Simulation summary

When barium thiocyanate [#31] is calculated with DFT-r2SCAN, the high-frequency dielectric constant ε∞ is 3.02, the min. optical phonon freq. (Γ point) is 28 cm-1 and the wavenumber of the highest vibrational mode at the Brillouin zone center with TO–LO splitting is 2148 cm-1.

In the lab, BaAg2SnS4 (I222) shows a band gap of 1.77 eV (orthorhombic, single crystal). We ran DFT-HSE06 on BaAg₂SnS₄ [#23] and found that its calculated bandgap is 1.39 eV.

We ran DFT-PBEsol on Bi2HgSe2Br4 [P21/c] (remark: without LO-TO splitting) and found that its highest Γ-point phonon frequency is 237 cm-1.

We ran r²SCAN+rVV10 on Rb₃In₂As₃ [#189] (element: In) and found that its electric field gradient Vzz at the In site is 26.79 10²¹ V/m², its EFG asymmetry parameter η at In is 0.00, its CQ(¹¹⁵In) is 500.03 MHz and its highest ¹¹⁵In NQR frequency is 83.34 MHz.

We ran r²SCAN+D4 on SbO(OH) [Cmc21] and found that its enthalpy of formation is -1.12 eV atom⁻¹.

When NdGaSb₂ [#122] is calculated with DFT-r2SCAN, the volume per atom is 26.9 Å3/atom.

In experiments on KTaO3 (perovskite, Pm-3m), the formation enthalpy is -1408 kJ/mol (powder, calorimetry). When potassium tantalate [#227] is calculated with DFT-r2SCAN, the enthalpy of formation is -2.88 eV atom⁻¹.

When PbGe₂S₃ [#62] is calculated with r²SCAN+rVV10, the calculated bandgap is 1.37 eV.

When KSbO₂ [#15] is calculated with G₀W₀@r²SCAN, the minimum direct G0W0 band gap (r2SCAN starting point) is 3.78 eV and the G₀W₀/r²SCAN gap difference Eg(direct) − Eg(fundamental) is 0.00 eV.

Measurements on CaBr2 (Pnnm) find a formation enthalpy of -682.8 kJ/mol. When calcium bromide [#60] is calculated with r²SCAN+rVV10, the enthalpy of formation is -2.29 eV atom⁻¹.

When BaMgIn₃ [#119] is calculated with DFT-r2SCAN, the fraction of incident solar radiation absorbed by a flat surface is 43 %, the −Re(ε)/Im(ε) at a wavelength of 633 nm is 0.01, the reflectance at 633 nm is 57 %, the visible light transmittance of a film 10 nm thick is 20 %, the polarization contrast in reflectance at 633 nm is 6 points and the mean interband contribution to Im ε between 800 and 2500 nm is 25.7.

We ran DFT-PBEsol on LiSn [I213] and found that its ω_log is 10.1 meV, its London magnetic penetration depth of the defect-free crystal is 40 nm, its clean-limit coherence length is 234 nm, its relative width of the superconducting gap distribution on the Fermi surface is 37 % and its λ⟨ω²⟩ is 166 meV².

We ran DFT-r2SCAN on double perovskite Ca₂ScSbO₆ and found that its density is 4.68 g/cm^3, its E_compound − E_competing phases is -54 meV per atom and its energy of cohesion is 5.74 eV atom⁻¹.

When Pd₃ZnIn₂ [#164] is calculated with DFT-r2SCAN, the density is 10.40 g/cm^3, the E_compound − E_competing phases is 27 meV per atom, the energy of cohesion is 3.65 eV atom⁻¹ and the N(EF) is 0.33 per eV per atom.

We ran r²SCAN+D4 on LaSCl [P4/nmm] and found that its net spin moment is 0.00 Bohr magnetons per atom.

When Sr₂CdWO₆ [#14] is calculated with r²SCAN, averaged at 300 K, the avg. mh* is 2.80 m₀.